Computed values

Q: What does GFN1-xTB (tight binding) give for GeBi2Te4 (space group R-3m) (at 4.5 GPa)?
A: The volume is 26.7 Å³ per atom.
As measured, GeBi2Te4 (R-3m) at ambient pressure has a volume of 29.61 Å³/atom (diffraction).

Q: What does GGA-PBEsol give for Li$_{2}$Ba$_{2}$Cd$_{3}$Sn$_{3}$ (space group Cm) (-1.5% biaxial strain in the (100) plane) (remark: doubtful: the k-mesh, or the interpolation on it, may be too coarse)?
A: The volume is 26.5 Å³ per atom.

Q: What does GGA-PBEsol give for Si$_{3}$C (space group P$\bar{4}$m2) (+3.6% biaxial strain in the (001) plane)?
A: The volume is 15.2 Å³ per atom.

Q: What does PBE+D3(BJ) give for 1T-TiSe$_{2}$ (+1% biaxial strain in the (0001) plane)?
A: The volume is 20.8 Å³ per atom.
In the lab, unstrained TiSe2 (P-3m1) shows a volume of 21.60 Å³/atom (diffraction).